Simulation summary

| Crystal | Symmetry | System | Theory | Remark | Result | measured |
|---|---|---|---|---|---|---|
| AlN | - | (001) thin film, ~8 Å thick, outermost Al replaced by Sc | revPBE | - | calculated minimum direct band gap 0.410 eV | - |
| Hf2CN | P4/mmm | (110) surface, 6.9 Å film | PBE | - | average nearest-neighbor distance 2.243 Å; geometric slab thickness excluding atomic radii 4.734 Å; shortest interatomic contact 2.174 Å | - |
| MoSeTe | P6$_{3}$mc | - | r2SCAN | doubtful: it includes the strain energy of another functional's geometry | formation energy per atom -0.5 eV per atom | - |
| beta-Ga2Se3 | Cc | - | PBEsol | - | a 6.663 Å; unit-cell parameter b 11.66 Å; c 6.654 Å; density 5.111 g/cm3; average nearest-neighbor distance 2.400 Å; cell angle beta (conventional cell) 108.9 degrees | a = 6.66 Å (diffraction structure determination, on the paper's own axes) |
| AlBAs$_{2}$ | - | (11-20) thin film, ≈9-Å-thick layer, film plane {110} in the underlying cubic frame | PBE | - | EA 4.5 eV | - |
| Al$_{5}$Rh$_{4}$Ir | P4/m | substitutional Ga on the Al site (Ga$_\text{Al}$) (next to 8 Rh), 1-in-15 replacement | PBEsol | - | a 6.661 Å; c 2.974 Å; ⟨d⟩ from the doped site to its 8 NNs 2.579 Å; relative change in volume per atom 0.143 % | - |
| Al$_{2}$Ga$_{2}$As$_{3}$Sb | R3m | (11-20) surface plane, 4.2 Å slab | LDA | doubtful: it includes the strain energy of another functional's geometry | surface energy per unit area 0.6 J/m2 | - |
| NiFeB$_{2}$ | Pmc2$_{1}$ | (010) surface plane, 3.9 Å slab | LDA | doubtful | E$_{vac}$ − E$_{F}$ 5.6 eV | - |
| VHfO$_{4}$ | P2$_{1}$ | (100) surface plane, 4.8 Å slab | PBEsol+U | - | net spin moment 0.2 μB/atom | - |
| orthorhombic CrTaTe4 | Pmn2_1, #31 | nanosheet, layer number N = 1 | r2SCAN+rVV10 | - | density of states within about 0.2 eV of the Fermi energy 0.182 states/eV per atom; spin polarization near the Fermi level -39.65 %; maximum site-projected spin moment 3.085 Bohr magnetons | - |
| AlIn$_{2}$P$_{2}$Sb | I4mm | (100) surface plane, 7.4 Å slab | r2SCAN | - | E$_{vac}$ − E$_{F}$ 4.9 eV | - |
| In2AlAs3 | I-4m2 | Si substituting for As (next to 2 Al and 2 In), 1 in 15 | r2SCAN | - | ΔE$_{sub}$ 2.1 eV | - |
| Zr$_{3}$SiO$_{8}$ | Cmmm | substitutional Sb on the Zr site (Sb$_\text{Zr}$) (site 2 of 2), 1-in-6 replacement | r2SCAN | doubtful | net spin magnetization integrated over the cell 0.333 Bohr magnetons; maximum site-projected spin moment 0.088 Bohr magnetons | - |
| NbTa$_{5}$C$_{6}$ | C2/m | (100) surface plane, 14.2 Å slab | PBEsol | - | surface energy per unit area 3.7 J/m2 | - |
| C$_{3}$Si | R3m | (11-20) surface plane, 8.5 Å slab | LDA | doubtful: it includes the strain energy of another functional's geometry | surface energy per unit area 2.3 J/m2 | - |
| NaCl-type ThN | - | (001) surface plane, 5.1 Å slab | r2SCAN | - | density of states within about 0.2 eV of the Fermi energy 1.024 states/eV per atom | - |
| ZrHf$_{3}$O$_{8}$ | I-42m | - | r2SCAN | doubtful: it includes the strain energy of another functional's geometry | energy relative to the composition-weighted average of HfO$_{2}$ and ZrO$_{2}$ in their P42/nmc forms 0.778 meV atom⁻¹ | - |
| NbTaHfC$_{3}$ | P3m1 | (11-20) surface plane, 6.4 Å slab | r2SCAN | - | E$_{vac}$ − E$_{F}$ 3.9 eV | - |
| MoZr$_{3}$C$_{4}$ | R-3m | - | TPSS | doubtful: it includes the strain energy of another functional's geometry | formation energy per atom -0.8 eV per atom | - |
| CuLa$_{2}$O$_{4}$ | Cmce | neutral O monovacancy (V$_\text{O}$) (5-fold site), 28 atoms per supercell | PBE | - | average nearest-neighbor outward relaxation at the defect site 0.083 Å; largest displacement of a host atom 1.169 Å | - |
| ferroelectric TaLiO$_{3}$ | R3c | - | PBEsol | - | average electron effective mass 1.01 m₀ | - |
| K4ZnP2 | R-3m | - | GLLB-SC | - | calculated minimum direct band gap 3.326 eV | - |
| InMo$_{3}$Se$_{3}$ | P6$_{3}$/m | (10-10) surface plane, 15.2 Å slab | HSE06 | doubtful | E$_{vac}$ − E$_{F}$ 4.1 eV | - |
| Bi$_{4}$S$_{4}$I$_{3}$Cl | Pm | - | r2SCAN+D3(BJ) | - | mean interatomic distance between chlorine and its 2 nearest neighbouring atoms 2.903 Å; mean interatomic distance between iodine and its 2 nearest neighbouring atoms 3.200 Å | - |
| SnGe$_{7}$C$_{4}$ | Cm | substitutional Al on the Ge site (Al$_\text{Ge}$) (site 1 of 7), 1-in-21 replacement | PET-MAD-S 1.6 (machine-learned potential) | - | ΔE$_{sub}$ -0.9 eV | - |
| EuCd2As2 | P-3m1 | (0001) surface, 14.2 Å film | MACE-MPA-0 (machine-learned potential) | - | surface energy per unit area 0.5 J/m2 | - |
| δ′-NbN | P6$_{3}$/mmc | (10-10) surface plane, 7.7 Å slab | PBE | - | E$_{vac}$ − E$_{F}$ 3.6 eV | NbN (phase not stated): work function = 3.92 eV |
| MgCdI4 | C2/m | sheet, 4 layers | PBE+D3(BJ) | - | average nearest-neighbor distance 2.937 Å; thickness d from the bottommost to the topmost atom 23.98 Å; average spacing between adjacent layers 6.845 Å | - |
| SnZrBa$_{2}$O$_{6}$ | P4/mmm | substitutional Cl on the O site (Cl$_\text{O}$) (next to 1 Sn and 1 Zr), 1-in-24 replacement | PBEsol | - | ΔE$_{sub}$ 4.3 eV | - |
| InSb | - | (110) surface plane, 4.7 Å slab | LDA | - | EA 4.1 eV | electron affinity = 4.59 eV (single crystal, (110) face, photoelectric threshold minus gap) |
| Ti4HgPbC2 | P-6m2 | - | PBEsol | - | a 3.136 Å; c 13.87 Å | - |
| Mo$_{4}$SSe$_{7}$ | Cm | two-dimensional structure, 1L nanosheet | rev-vdW-DF2 | doubtful | EA 4.0 eV | - |